Volume, by material and method

### Sb10Te3 (R-3m)
| source | value | notes |
|---|---|---|
| lab | 30.84 Å³/atom | 293 K, diffraction |
| PBE+D3(BJ) | 30.4 Å³/atom | calculated |
| r²SCAN+D4 | 31.64 Å³/atom | calculated |
| PET-OMat-S (machine-learned potential) | 32.94 Å³/atom | calculated |
| PBEsol | 30.46 Å³/atom | calculated |
| rev-vdW-DF2 | 31.7 Å³/atom | calculated |

### CuSnF6 (P-1)
| source | value | notes |
|---|---|---|
| lab | 13.44 Å³/atom | diffraction |
| r²SCAN | 13.13 Å³/atom | calculated |
| PBEsol | 13.58 Å³/atom | calculated |
| HSE06 | 14.39 Å³/atom | calculated |
| SevenNet-l3i5 (machine-learned potential) | 14.39 Å³/atom | calculated |
| PBE | 14.68 Å³/atom | calculated |

### C5H2F2N2O3 (P21/c)
| source | value | notes |
|---|---|---|
| lab | 11.48 Å³/atom | 295 K, diffraction |
| r²SCAN+rVV10 | 10.49 Å³/atom | calculated |

### Cs2Cd(SeO3)2 (R-3m)
| source | value | notes |
|---|---|---|
| lab | 18.52 Å³/atom | 298 K, diffraction |
| HSE06 | 19.08 Å³/atom | calculated |
| PBE | 19.79 Å³/atom | calculated |
| r²SCAN | 18.76 Å³/atom | calculated |
| PET-MAD-S 1.6 (machine-learned potential) | 18.72 Å³/atom | calculated |
| PBEsol | 18.44 Å³/atom | calculated |

### tetragonal BaCoS2 (P4/nmm)
| source | value | notes |
|---|---|---|
| lab | 23.32 Å³/atom | diffraction |
| PET-OMat-S (machine-learned potential) | 21.83 Å³/atom | calculated |
| r²SCAN+rVV10 | 22.08 Å³/atom | calculated |
| r²SCAN | 22.48 Å³/atom | calculated |
| PBEsol | 20.13 Å³/atom | calculated |

### C9H10N2 (P21)
| source | value | notes |
|---|---|---|
| lab | 9.33 Å³/atom | 153 K, diffraction |
| r²SCAN+rVV10 | 8.86 Å³/atom | calculated |
| HSE06+D3 | 9.171 Å³/atom | calculated |
| rVV10 | 8.953 Å³/atom | calculated |
| r²SCAN+D3(BJ) | 8.919 Å³/atom | calculated |

### PBr5 (Pbcm)
| source | value | notes |
|---|---|---|
| lab | 32.83 Å³/atom | diffraction |
| PBEsol | 36.27 Å³/atom | calculated |
| r²SCAN+rVV10 | 32.62 Å³/atom | calculated |
| MACE-MPA-0 (machine-learned potential) | 40.71 Å³/atom | calculated |
| HSE06+D3 | 32.18 Å³/atom | calculated |

### C3H9Cl4SSb (C2/c)
| source | value | notes |
|---|---|---|
| lab | 14.96 Å³/atom | 293 K, diffraction |
| r²SCAN+rVV10 | 14.24 Å³/atom | calculated |